1. orthorhombic GeSiCSn (Pmn2$_1$), +1% uniaxial strain along [001]: LDA volume 17.6 A^3/atom
2. ScGa2N3 (P3m1): r2SCAN volume 12.5 A^3/atom
3. orthorhombic La$_2$AuGe$_3$Si$_3$ (Amm2), at 1 GPa: MACE-MPA-0 (machine-learned potential) volume 21.6 A^3/atom
4. AgIn (P-6m2): PBEsol volume 19.9 A^3/atom
5. rock-salt hafnium nitride: PBE volume 11.6 A^3/atom; vs experiment: volume = 11.53 Å³/atom (diffraction)
6. W2SSe3 (P-6m2), P-6m2 order with 15% unlike pairs: GFN1-xTB (tight binding) volume 18.3 A^3/atom
7. jacutingaite Pt$_2$HgSe$_3$: PET-OMat-S (machine-learned potential) volume 22.2 A^3/atom; vs experiment: Pt2HgSe3 (C2/m): volume = 23.82 Å³/atom (diffraction)
8. rhombohedral Pb$_6$MgSe$_7$ (R$\bar{3}$m): MACE-MPA-0 (machine-learned potential) volume 28.8 A^3/atom
9. hexagonal LiPd (P$\bar{6}$m2): PET-OMAD-S (machine-learned potential) volume 13.5 A^3/atom; vs experiment: volume = 13.85 Å³/atom (diffraction)
10. trigonal ZrPt$_2$Se$_6$ (P$\bar{3}$m1), -1.2% biaxial strain in the (0001) plane: rev-vdW-DF2 volume 22.0 A^3/atom
11. orthorhombic ordered W$_{0.5}$Mo$_{0.5}$Ge$_{0.5}$Si$_{1.5}$ (Amm2), -2.25% uniaxial strain along [001]: r2SCAN volume 13.6 A^3/atom
12. orthorhombic Si$_3$Ge$_2$Sn (Imm2), +2.4% biaxial strain in the (001) plane: PBEsol volume 23.6 A^3/atom